According to SG4, MgS in P3m1, #156 has a theoretical smallest direct gap of 3.292 eV. At the HSE12s level, MoNi7 in P-6m2, #187 (-0.5% biaxial strain in the (0001) plane) shows a theoretical band gap of 0.00 eV. According to PET-OMat-S (machine-learned potential), Cr3Co13 in Amm2, #38 has a lowest optical phonon at the zone centre (negative if imaginary) of 108.9 cm⁻¹. According to SOGGA, BaAgIn6 in P4/mmm, #123 has a formation energy of -0.26 eV per atom. At the HSE06 level, ordered Mg0.5Hg0.5Se in R3m, #160 shows a theoretical smallest direct gap of 1.106 eV. According to GW (G0W0 from r2SCAN), ordered W0.75Mo0.25O3 in I4mm, #107 has a theoretical smallest direct gap of 1.137 eV. At the r2SCAN level, TaTiNb5Pd in Immm (+2.4% uniaxial strain along [100]) shows a density of states within about 0.2 eV of the Fermi level of 1.282 states/eV per atom, an energy relative to the unstrained cell of 3.566 meV/atom and a uniaxial stress, positive in tension of 2.667 GPa. At the r2SCAN-L level, Ge3Si2C in P3m1, #156 (+3% uniaxial strain along [0001]) shows a density of states within about 0.4 eV of the Fermi level of 0.139 states/eV per atom. At the revTPSS level, WMoSeTe3 in P-6m2, #187 shows an electron effective mass of 0.43 electron masses. According to MS-PBEl, Ba2TaGeO6 in P4/mmm, #123 has a formation energy of -2.51 eV per atom. According to PBEsol, Zn5CdSiO8 in Immm has a median energy of the optical transitions of 7.764 eV. At the TASK level, SnS in P21/m, #11 shows a hole mass (harmonic mean over directions) of 0.204 m_e. Experiment gives SnS (orthorhombic, Pnma) a hole mass of 0.95 m_e (density-of-states). According to r2SCAN, Li2HgSiSe3Te in P1, #1 (P1 order with 67% unlike pairs) has an energy relative to the Cm order of -0.810 meV/atom. According to PBEsol, Zr3PdNiCuAl3 in P-6, #174 has a volume of 16.4 Å³ per atom. At the PBEsol level, SrHOI in C2/m, #12 shows a lowest optical phonon at the zone centre (negative if imaginary) of 42.53 cm⁻¹, a mean electronic relative permittivity of 3.458 and a long-wavelength refractive index (mean over directions) of 1.859. At the HSE06 level, Rb3MnO4 in I-42m, #121 (on the lattice of K3MnO4) shows a theoretical band gap of 3.68 eV. According to r2SCAN, NiAg2CuIn2 in P3m1, #156 has a density of states within about 0.2 eV of the Fermi level of 0.310 states/eV per atom. At the LDA level, TiCo4Cu in F-43m, #216 shows a volume of 11.0 Å³ per atom. According to r2SCAN, Y4CoCuPd in P2/m, #10 has a volume of 22.6 Å³ per atom. According to PBEsol, RbSO4F in P-1, #2 (remark: doubtful) has an electron effective mass of 6.56 electron masses. At the PBEsol+D3(BJ) level, Bi3SbSeTe5 in Pm (+1% biaxial strain in the (001) plane, other dimensions held) shows a theoretical smallest direct gap of 0.191 eV. At the r2SCAN level, Cd3SnSe3Te in Amm2 shows a density of states within about 0.2 eV of the Fermi level of 0.137 states/eV per atom. According to PBEsol, Nb3Cu in Cmmm, #65 has a lowest optical phonon at the zone centre (negative if imaginary) of 89.02 cm⁻¹. According to LDA, MgAg5 in P-62m, #189 has a density of states within about 0.2 eV of the Fermi level of 0.283 states/eV per atom. According to r2SCAN, Ag3TlZrS4 in P-43m, #215 (on the lattice of Ag3TlTiS4) has an electron effective mass of 0.64 electron masses. According to HSE06, Mg2GeO4 in C2/m has an onset of strong absorption (10 per μm) of 6.127 eV, a reflectance at 589 nm of 7.738 %, a refractive index at 589 nm of 1.771, an extinction coefficient at 589 nm of 0.000, a refractive index at 193 nm of 2.023 and an extinction coefficient at 193 nm of 0.180. Experimentally, Mg2GeO4 (Fd-3m) has a refractive index of 1.769 (powder, at 589 nm, grain immersion in white light). At the GFN1-xTB (tight binding) level, Ga7P6Sb in Cm, #8 shows a volume of 23.3 Å³ per atom. According to rev-vdW-DF2, orpiment (As2S3) (-2% biaxial strain in the (010) plane) has a volume of 22.0 Å³ per atom. In experiments on unstrained As2S3 (P21/c), the volume is 23.38 Å³/atom (diffraction). At the GAM level, Sc2MnCuGa4 in Amm2 shows a density of states within about 0.2 eV of the Fermi level of 0.510 states/eV per atom, a spin polarisation near the Fermi level of -41.74 % and a largest spin moment on one atom of 3.085 μB. According to PET-MAD-S 1.6 (machine-learned potential), Hf2IrPtCu2Al2 in Pmmm, #47 has a volume of 15.7 Å³ per atom. According to MACE-MPA-0 (machine-learned potential), CaCu3O4 in Cmmm (-1% uniaxial strain along [010]) has a volume of 12.2 Å³ per atom. According to HSE06, MgHfTiO5 in Cmc21, #36 (+1.6% biaxial strain in the (001) plane) has a theoretical band gap of 4.83 eV.